Computed values

Task: estimate the M08-HX result for GaAl2P2As (space group I-4m2) (ε_[110] = +1.5%, uniaxial).
Answer: computed VBM–CBM gap 4.1 eV

Task: estimate the M06-SX result for ScCa2BiO6 (space group R3) (+2.25% shear strain between [0001] and [11-20]).
Answer: computed VBM–CBM gap 4.4 eV

Q: What does HSE06 hybrid DFT give for ordered Ba0.25Ca0.75ZnGe (space group C2/m) (ε_[001] = -0.8%, uniaxial)?
A: The near-Fermi-level density of states (DOS, window half-width ≈ 0.4 eV) is 0.139 states/eV per atom, the strain energy is 0.610 meV atom⁻¹ and the stress along the uniaxial loading direction (positive for tension) is -1.017 GPa.

Q: What does HSE06 hybrid DFT give for BaCu2Si (space group R-3m)?
A: The computed VBM–CBM gap is 0.0 eV.

Task: estimate the EAM (force field) result for Ta2W7 (space group P-3m1).
Answer: elastic modulus C44 128.8 GPa, Poisson's ratio from the Hill-averaged bulk and shear moduli 0.295, polycrystalline longitudinal elastic wave velocity vl 4.956 km/s, transverse sound velocity vt of the polycrystalline aggregate 2.674 km/s and Debye temperature from elastic wave velocities 351.0 K

Task: estimate the PBEsol+DMFT result for Co3NiMn4 (space group Im-3m).
Answer: largest screened d-shell local moment in the paramagnetic phase 3.366 μ_B and max. instantaneous d moment 3.562 μ_B

Q: What does HSEsol give for Co2SnGe2 (space group P-3m1) (at the lattice parameters of Co2GaGe2)?
A: The computed VBM–CBM gap is 0.0 eV.

Task: estimate the PET-OMAD-S (machine-learned potential) result for Mg4VPAs6 (space group Cm) (remark: without LO-TO splitting).
Answer: highest Γ-point phonon frequency 380 cm^-1

Q: What does rev-vdW-DF2 give for Mg2Y2LuIn (space group P-3m1)?
A: The near-Fermi-level density of states (DOS, window half-width ≈ 0.2 eV) is 0.839 states/eV per atom.

Q: What does optB88-vdW give for Sn8Si7C (space group R3m) (remark: doubtful: it includes the strain energy of another functional's geometry)?
A: The ΔHf is 0.4 eV/atom.

Task: estimate the r2SCAN meta-GGA result for ordered Mo1.5W1.5Pt (space group R32) (at the lattice parameters of Ta3Mo3Pt2) (remark: doubtful).
Answer: near-Fermi-level density of states (DOS, window half-width ≈ 0.2 eV) 1.022 states/eV per atom

Task: estimate the DFT (PBEsol) result for BaB2SnO6 (space group R-3) (-0.5% biaxial strain in the (0001) plane) (remark: without LO-TO splitting).
Answer: highest Γ-point phonon frequency 1227 cm^-1

Task: estimate the HSE06 hybrid DFT result for LaScTa2O8 (space group C2) (-2% biaxial strain in the (100) plane).
Answer: computed smallest valence-to-conduction band gap at the same k-point 5.423 eV

Experiment gives InP (F-43m) a volume of 25.41 Å³/atom (diffraction).
Q: What does r2SCAN+D3(BJ)-ATM give for zinc-blende InP (space group F-43m)?
A: The atomic volume is 25 A^3/atom.

Task: estimate the r2SCAN meta-GGA result for KBaBi (space group F-43m) (on the lattice of KBaSb).
Answer: average nearest-neighbor distance ⟨dNN⟩ 3.572 Å and average Bi-site bond length (8 nearest neighbors) 3.572 Å

Task: estimate the PET-OMAD-S (machine-learned potential) result for ordered In0.25Ga0.25Al0.5N (space group R-3m).
Answer: atomic volume 10 A^3/atom

Task: estimate the DFT (PBEsol) result for Cu2CrScO4 (space group C2/m).
Answer: K0 159 GPa

Q: What does DFT (PBEsol) give for NbMoN2 (space group Pmc2_1)?
A: The lowest Γ-point phonon frequency excluding acoustic modes (imaginary reported as negative) is 163.4 cm^-1, the EPC constant λ is 0.520 and the electron mean free path at 300 K is 5.570 nm.

Task: estimate the r2SCAN meta-GGA result for Hf2TiC3 (space group I4/mmm).
Answer: atomic volume 12 A^3/atom

Task: estimate the r2SCAN meta-GGA result for Hf2C (space group R-3m) (remark: doubtful: two programs disagree under PBEsol).
Answer: atomic volume 16 A^3/atom

Task: estimate the r2SCAN meta-GGA result for BeZn4Se5 (space group I-4).
Answer: atomic volume 21 A^3/atom

Q: What does r2SCAN meta-GGA give for Bi2O2Se (space group I4/mmm) (+1.5% uniaxial strain along [001])?
A: The computed VBM–CBM gap is 0.9 eV.

Q: What does DFT (PBEsol) give for Sr2BiI (space group R-3m)?
A: The K0 is 23 GPa.

Task: estimate the r2SCAN+D3(BJ)-ATM result for FrAuSe (space group Cmcm).
Answer: lowest Γ-point phonon frequency excluding acoustic modes (imaginary reported as negative) 19.45 cm^-1, direction-averaged optical dielectric constant 4.527 and directionally averaged long-wavelength refractive index 2.128

Task: estimate the WC result for TaNbAl (space group I4mm).
Answer: near-Fermi-level density of states (DOS, window half-width ≈ 0.2 eV) 1.042 states/eV per atom and mean Fermi velocity ⟨vF⟩ 2.816 10⁵ m/s

Q: What does DFT (PBEsol) give for ZnHg3Se4 (space group Cm)?
A: The Voigt–Reuss–Hill shear modulus is 16.07 GPa, the Hill-averaged Young's modulus is 43.71 GPa, the highest Γ-point phonon frequency of the simulation cell is 193.4 cm^-1, the energy of mixing ΔE_mix (reference states: ZnSe and HgSe, both in space group P63mc) is 17.18 meV atom⁻¹, the Poisson's ratio from the Hill-averaged bulk and shear moduli is 0.360 and the polycrystalline longitudinal elastic wave velocity vl is 3.123 km/s.

Q: What does rev-vdW-DF2 give for Ag3Al (space group I4/mmm) (remark: doubtful: it includes the strain energy of another functional's geometry)?
A: The ΔHf is -0.1 eV/atom.

Task: estimate the PET-MAD-S 1.6 (machine-learned potential) result for Hg3Be5S5Se3 (space group P3m1).
Answer: ΔHf -0.7 eV/atom

Task: estimate the r2SCAN meta-GGA result for Zn2As2O7 (space group C2/c).
Answer: cell length a 7.063 Å, unit cell dimension b 8.388 Å, length of lattice vector c 9.681 Å, ρ 4.793 g/cc, average nearest-neighbor distance ⟨dNN⟩ 1.725 Å and angle β between the conventional lattice vectors a and c 108.4 degrees

Task: estimate the DFT (PBEsol) result for Y4AgGa (space group P4/mmm).
Answer: ΔHf -0.3 eV/atom

Task: estimate the PET-MAD-S 1.6 (machine-learned potential) result for Hf4C2AsSe (space group P-6m2).
Answer: lowest Γ-point phonon frequency excluding acoustic modes (imaginary reported as negative) 72.83 cm^-1

Q: What does r2SCAN meta-GGA give for LiYS2 (space group I4_1/amd) ((001)-plane biaxial strain: -1.6%)?
A: The lowest Γ-point phonon frequency excluding acoustic modes (imaginary reported as negative) is 82.10 cm^-1, the direction-averaged optical dielectric constant is 5.467, the directionally averaged long-wavelength refractive index is 2.338 and the refractive index difference ne − no is -0.065.